DFT results

silicon(IV) oxide (space group #180) ((10-10) biaxial strain, ε = -3%) was studied in Vashishta (force field), where its cell volume per atom equals 12.8 Å3/atom. In the lab, unstrained SiO2 (P6222) shows a volume of 13.23 Å³/atom (diffraction). BaSrZrSnO6 (space group #216) was studied in DFT-PBEsol, where its cell volume per atom equals 14.0 Å3/atom. Within TPSS, rock-salt lanthanum monoantimonide (space group #225) (at 2 GPa) is found to have a cell volume per atom of 33.6 Å3/atom. In experiments on LaSb (Fm-3m) at ambient pressure, the volume is 33.93 Å³/atom (diffraction). Within DFT-PBE, clinosafflorite (cobalt diarsenide) is found to have a cell volume per atom of 15.8 Å3/atom. Experimentally, CoAs2 (P21/c) has a volume of 15.42 Å³/atom (diffraction). Within DFT-PBEsol, hafnium zirconate (space group #65) (at 4 GPa) is found to have a cell volume per atom of 12.3 Å3/atom. Within GFN1-xTB (tight binding), WSi3C4 (space group #156) is found to have a cell volume per atom of 11.9 Å3/atom. Within PET-OMat-S (machine-learned potential), CuAu-ordered InGaSb2 (space group P-4m2) (-1.6% uniaxial strain along [100]) is found to have a cell volume per atom of 33.0 Å3/atom. Ba2CuWO6 (space group Fm-3m) was studied in PET-OMat-S (machine-learned potential), where its cell volume per atom equals 13.9 Å3/atom. Measurements on Ba2CuWO6 (I4/m) find a volume of 13.37 Å³/atom (diffraction). Pb2SnTiO6 (space group #25) was studied in SevenNet-l3i5+D3(BJ) (machine-learned potential), where its cell volume per atom equals 13.4 Å3/atom. Within MACE-MPA-0 (machine-learned potential), Ru2CoNi (space group #166) ((11-20) biaxial strain, ε = -1.2%) is found to have a cell volume per atom of 12.4 Å3/atom. lead zirconate titanate 50/50 (space group #99) (+2.25% strain applied along the [110] axis) was studied in PET-MAD-S 1.6 (machine-learned potential), where its cell volume per atom equals 13.8 Å3/atom. Within DFT-PBE, Sn2SSe (space group #25) is found to have a cell volume per atom of 26.9 Å3/atom. Within rev-vdW-DF2, B2NP (space group #187) is found to have a cell volume per atom of 12.3 Å3/atom. In2AlN3 (space group Cmc21) (-1% uniaxial strain along [010]) was studied in PET-OMAD-S+D3(BJ) (machine-learned potential), where its cell volume per atom equals 13.3 Å3/atom. nickel orthogermanate (space group #227) ((001) biaxial strain, ε = +1.5%) was studied in DFT-PBEsol, where its cell volume per atom equals 10.0 Å3/atom. Cs2Cu2Cl3Br3 (space group Cm) was studied in DFT (LDA) (remark: doubtful), where its cell volume per atom equals 24.5 Å3/atom. Pt3Se2Te4 (space group #12) (ordered C2/m structure with 44% unlike-atom pairs) was studied in PBE+D3(BJ), where its cell volume per atom equals 22.8 Å3/atom. SnZnTe2 (space group I4/mcm) was studied in DFT-PBEsol, where its cell volume per atom equals 26.1 Å3/atom. Within rev-vdW-DF2, PbGeSSe (space group #6) is found to have a cell volume per atom of 25.5 Å3/atom. Within DFT (LDA), Ag2CuHgAs2S6 (space group #1) is found to have a cell volume per atom of 19.1 Å3/atom. Within DFT-PBEsol, Ni2GeSi (space group #31) ((010) biaxial strain, ε = +1%) is found to have a cell volume per atom of 12.6 Å3/atom. HfMoCN (space group #156) was studied in MACE-MPA-0 (machine-learned potential), where its cell volume per atom equals 11.3 Å3/atom. NbV (space group #65) was studied in DFT-PBEsol, where its cell volume per atom equals 15.3 Å3/atom. InGa3P4 (space group R3m) (+0.8% biaxial strain in the (11-20) plane) was studied in PET-OMAD-S (machine-learned potential), where its cell volume per atom equals 21.6 Å3/atom. Within DFT (LDA), nickel disilicide (space group #225) is found to have a cell volume per atom of 12.8 Å3/atom. When it is measured, the volume is 13.17 Å³/atom (diffraction). Zn2SSe (space group #115) (-1.2% strain applied along the [001] axis) was studied in PBEsol+U, where its cell volume per atom equals 20.8 Å3/atom. Within PET-OMAD-S+D3(BJ) (machine-learned potential), Sn3S4Se2 (space group #8) ((001) biaxial strain, ε = -1.5%) is found to have a cell volume per atom of 21.7 Å3/atom. Within GFN1-xTB (tight binding), rock-salt TiN (space group Fm-3m) (-1% biaxial strain in the (001) plane) is found to have a cell volume per atom of 9.1 Å3/atom. When unstrained TiN (Fm-3m) is measured, the volume is 9.51 Å³/atom (diffraction). Within vdW-DF-C09, ScAgBr4 (space group #10) (-0.8% strain applied along the [001] axis) is found to have a cell volume per atom of 27.3 Å3/atom. vanadyl molybdate (space group #107) was studied in DFT-PBE, where its cell volume per atom equals 16.7 Å3/atom. Experiment gives VMoO5 (P4/n) a volume of 13.30 Å³/atom (diffraction). Within DFT (r2SCAN), WMoC (space group Pnc2) (+2% uniaxial strain along [100]) is found to have a cell volume per atom of 12.6 Å3/atom. Within SevenNet-l3i5 (machine-learned potential), Ba2TiSnO6 (space group Fm-3m) is found to have a cell volume per atom of 13.9 Å3/atom.